Task: estimate the HSE06 result for ordered CdSnAs₁.₅P₀.₅ (C2, No. 5).
Answer: calculated band gap 0.51 eV

Task: estimate the DD-r²SCANH result for Cs₂NdP₅O₁₅ (Cc, No. 9) (remark: 4f levels left out).
Answer: calculated band gap 9.65 eV

Task: estimate the r²SCAN result for Sc₃BO₆ (Cmc2₁, No. 36).
Answer: calculated band gap 4.32 eV

Q: What does r²SCAN+rVV10 give for kyawthuite (bismuth antimonate) (C2/c, No. 15)?
A: The calculated band gap is 3.48 eV.

Task: estimate the HSE06 result for SrAg₂SiSe₄ (I222, No. 23).
Answer: calculated band gap 0.97 eV

Task: estimate the HSE06 result for Ag₃Te₂ (C2/m, No. 12).
Answer: calculated band gap 0.37 eV

Task: estimate the r²SCAN+rVV10 result for orthorhombic barium orthosilicate.
Answer: calculated band gap 5.41 eV

Task: estimate the HSE06 result for Bi₂TiO₅ (Cmc2₁, No. 36).
Answer: calculated band gap 3.92 eV

Q: What does HSE06 give for CoAsS (Pmn21)?
A: The calculated band gap is 0.82 eV.
As measured, CoAsS (cobaltite, Pca21) has a band gap of 0.75 eV (298 K).

Task: estimate the r²SCAN result for Sc₅AsSe₅ (C2/m, No. 12).
Answer: calculated band gap 0.00 eV

Task: estimate the r²SCAN result for BaMg₂Sb₂O₈ (R3̄, No. 148).
Answer: calculated band gap 2.88 eV

Q: What does HSE06 give for MgZn3Te4 (P-43m)?
A: The calculated band gap is 2.37 eV.
Experiment gives MgZn3Te4 (alloy, F-43m) a band gap of 2.4 eV (UV-vis-NIR transmittance).